Simulation summary

1. Zn4SnSe5 (R-3m): MACE-MPA-0 (machine-learned potential) atomic volume 21 Å³ per atom
2. Hg5Zn3S7Se (P3m1): DFT (PBE) atomic volume 25 Å³ per atom
3. BaCaNb2O6 (P4/mmm): DFT (PBEsol) atomic volume 13 Å³ per atom
4. Sn3Ge6Si (R3m), -0.5% biaxial strain in the (0001) plane: DFT-LDA atomic volume 26 Å³ per atom
5. ordered Si1.5Ge0.5C (Cm), +0.75% biaxial strain in the (001) plane: DFT (PBEsol) atomic volume 13 Å³ per atom
6. MnCoB2 (P21/m): DFT (PBEsol) atomic volume 8 Å³ per atom
7. CoCu (Cmmm), at 10 GPa: EAM (force field) atomic volume 11 Å³ per atom
8. AgHgSbS3 (Cc): PET-OMAD-S (machine-learned potential) atomic volume 22 Å³ per atom
9. ordered Ge0.5Si0.5O2 (Cmmm), -0.75% biaxial strain in the (001) plane: PET-OMat-S (machine-learned potential) atomic volume 9 Å³ per atom
10. SiC4 (R3m): PET-OMat-S (machine-learned potential) atomic volume 8 Å³ per atom
11. KTaO2S (P4/mmm): SevenNet-l3i5 (machine-learned potential) atomic volume 16 Å³ per atom
12. wurtzite GaN: DFT-LDA atomic volume 11 Å³ per atom; vs measured: volume = 11.52 Å³/atom (diffraction)